Ga4AlN3As2 [P1] by SCAN (remark: doubtful: it includes the strain energy of another functional's geometry) -> ΔHf -0.40 eV per atom
As4S3O [P1] by HSE06+D3(BJ) -> ΔHf -0.25 eV per atom
Sc2BiY5O12 [P1] by SevenNet-0 (machine-learned potential) -> ΔHf -3.30 eV per atom
CuAgB2Se4 [I-4] by WC (remark: doubtful: it includes the strain energy of another functional's geometry) -> ΔHf -0.07 eV per atom
MnCo2Pt5 [Fmm2] by r2SCAN -> ΔHf -0.27 eV per atom
AlZn2CaSi [I-4m2] by HSE06 (remark: doubtful: it includes the strain energy of another functional's geometry) -> ΔHf -0.24 eV per atom
Ga2InLa4 [R-3m] by PET-OMat-S (machine-learned potential) -> ΔHf -0.42 eV per atom
Pt4Ta4Si3Ge [Pm] by optPBE-vdW (remark: doubtful: it includes the strain energy of another functional's geometry) -> ΔHf -0.55 eV per atom
Co5Ir [P-62m] by PBEsol -> ΔHf 0.01 eV per atom
Au5Ba2SbAs2 [P-4m2] by PBEsol -> ΔHf -0.44 eV per atom
Hf5Ga [Cmmm] by HSE06 (remark: doubtful: it includes the strain energy of another functional's geometry) -> ΔHf -0.10 eV per atom
TiW2HfO8 [Cmm2] by PBEsol -> ΔHf -2.59 eV per atom
MgS (magnesium sulphide) [P63mc] by r2SCAN+D3(BJ) (remark: doubtful: it includes the strain energy of another functional's geometry) -> ΔHf -1.70 eV per atom; vs experiment: MgS (Fm-3m): formation enthalpy = -345 kJ/mol (298 K, thermochemical tables)
AgCu4 [C2/m] by rev-vdW-DF2 (remark: doubtful: it includes the strain energy of another functional's geometry) -> ΔHf 0.08 eV per atom
VTi3C2N2 [Cm] by r2SCAN+D3(BJ)-ATM (remark: doubtful: it includes the strain energy of another functional's geometry) -> ΔHf -1.40 eV per atom
RaPtBr2Cl4 [C2] by HSE06 -> ΔHf -1.27 eV per atom
GaPt2Ti [P63/mmc] by PET-OMat-S (machine-learned potential) -> ΔHf -0.81 eV per atom
Co2Fe3 [I4/mmm] by BEEF-vdW (remark: doubtful: it includes the strain energy of another functional's geometry) -> ΔHf -0.05 eV per atom
MoTi4Zr2N7 [C2/m] by MS0 (remark: doubtful: it includes the strain energy of another functional's geometry) -> ΔHf -1.53 eV per atom
Fe12Si3Ge [Pm-3m] by TM (remark: doubtful: it includes the strain energy of another functional's geometry) -> ΔHf -0.35 eV per atom
W3Ta4Ti4 [C2/m] by MACE-MPA-0 (machine-learned potential) -> ΔHf -0.02 eV per atom
Mo2W3S7Se3 [Cm] by rVV10 -> ΔHf -0.80 eV per atom
CaLaPTe [R3m] by HSE06 -> ΔHf -1.76 eV per atom
MnBaP2S8 [P-3] by LDA (remark: doubtful: it includes the strain energy of another functional's geometry) -> ΔHf -0.76 eV per atom
AlInPSb [P3m1] by HSE06 -> ΔHf -0.25 eV per atom
Al3Rh2 [P-3m1] by HSE06 (remark: doubtful: it includes the strain energy of another functional's geometry) -> ΔHf -1.01 eV per atom
V3TeSe [Cmcm] by r2SCAN+rVV10 (remark: doubtful: it includes the strain energy of another functional's geometry) -> ΔHf -0.42 eV per atom
Li6S2Se [I4/mmm] by PBEsol -> ΔHf -1.31 eV per atom
Cd3Zn3S2SeTe3 [Cm] by OFR2 -> ΔHf -0.60 eV per atom
SnRh5 [Cmmm] by N12 (remark: doubtful: it includes the strain energy of another functional's geometry) -> ΔHf -0.22 eV per atom
TlKSe2 [I4/mcm] by WC -> ΔHf -0.65 eV per atom
U2CaSrO8 [P2/m] by PBEsol -> ΔHf -3.32 eV per atom